Ba-Pd-Cu compound Ba₃Pd₂Cu₂ (space group C2/m) by PET-OMat-S (machine-learned potential) → volume 29.0 Å³/atom
ordered CdS₀.₇₅Se₀.₂₅ (space group Pmn2₁) by r²SCAN → volume 26.2 Å³/atom
niobium oxide (Nb₂O₃) (space group R3̄) by GGA-PBEsol → volume 13.4 Å³/atom
Al3 As4 In2 Sb1 (space group Imm2) by PET-OMat-S+D3(BJ) (machine-learned potential) → volume 26.2 Å³/atom
Zr-Sn-Bi compound Zr₆SnBi₂ (space group P6̄2m) by r²SCAN → volume 23.7 Å³/atom
Sn3CuO4 (space group Amm2) by r2SCAN+rVV10 → volume 16.9 Å³/atom
strontium ruthenium iridium silicide (SrRuIrSi₂) (space group I4̄m2) by r²SCAN → volume 18.1 Å³/atom
cesium samarium sulfide (CsSmS₂) (space group R3̄m) by r²SCAN → volume 30.9 Å³/atom
Bi3 In3 Se1 Te5 (space group Cm) by GGA-PBEsol → volume 32.3 Å³/atom
Cu-Sn-Bi compound Cu₂SnBi (space group P3̄m1) by r²SCAN → volume 20.0 Å³/atom
titanium iridium germanide (TiIrGe) (space group Pnma) by r²SCAN → volume 15.2 Å³/atom
Rh-Pd compound RhPd₄ (space group R3̄m) by GGA-PBEsol → volume 14.3 Å³/atom
SrCa6 (space group R-3) by r²SCAN → volume 45.0 Å³/atom
palladium nickel antimonide (PdNiSb₄) (space group P2₁/c) by r2SCAN+rVV10 → volume 21.5 Å³/atom
barium titanium oxide (Ba₃Ti₂O₇) (space group I4/mmm) by HSE06 → volume 14.1 Å³/atom
Al2 Ga1 Se4 Te2 Tl3 (space group Cm) by rVV10 → volume 31.1 Å³/atom
ordered InSe₀.₇₅S₀.₂₅ (space group Pm) by PET-MAD-S 1.6+D3(BJ) (machine-learned potential) → volume 28.6 Å³/atom
TaMo5 (space group C2/m) by HSE06 → volume 15.8 Å³/atom
Sr-Pd-Au compound Sr₄PdAu₃ (space group Pmm2) by GGA-PBEsol → volume 28.0 Å³/atom
Sr-Mg-Au-Sn compound Sr₃Mg₂Au₃Sn (space group Amm2) by MACE-MPA-0 (machine-learned potential) → volume 27.0 Å³/atom
Mo-Ru-Ni compound Mo₃Ru₂Ni (space group P6̄m2) by r²SCAN → volume 14.1 Å³/atom
barium ruthenium iridium oxide (BaRuIrO₆) (space group P312) by MACE-MPA-0 (machine-learned potential) → volume 15.8 Å³/atom
C3 Si5 (space group I4̄2m) by rev-vdW-DF2 → volume 12.5 Å³/atom
Ba-Pd-Zn-Al compound BaPdZnAl (space group R3m) by r²SCAN → volume 24.9 Å³/atom
O4 Si1 Ti1 (space group Pmmm) by LDA+U → volume 9.1 Å³/atom
HfCr3C2N2 (space group P-1) by HSE06 → volume 9.1 Å³/atom
Ta-W-Mo compound Ta₅WMo₆ (space group Immm) by GGA-PBEsol → volume 16.2 Å³/atom
scandium oxide (Sc₂O₃) (space group R3̄c) by LDA → volume 11.3 Å³/atom; vs measured: Sc2O3 (Ia-3): volume = 11.80 Å³/atom (diffraction)
MgAgZn2 (space group I-4m2) by PET-OMat-S (machine-learned potential) → volume 16.7 Å³/atom
Cd2 P4 Si1 Sn1 (space group Ama2) by GGA-PBEsol → volume 23.0 Å³/atom
Fe-Ag-Pt-Ni compound Fe₅Ag₃PtNi (space group Pmm2) by PET-OMat-S (machine-learned potential) → volume 14.0 Å³/atom
Pd2Ga (space group P-1) by HSE06 → volume 14.8 Å³/atom; vs measured: Pd2Ga (Pnma): volume = 14.54 Å³/atom (diffraction)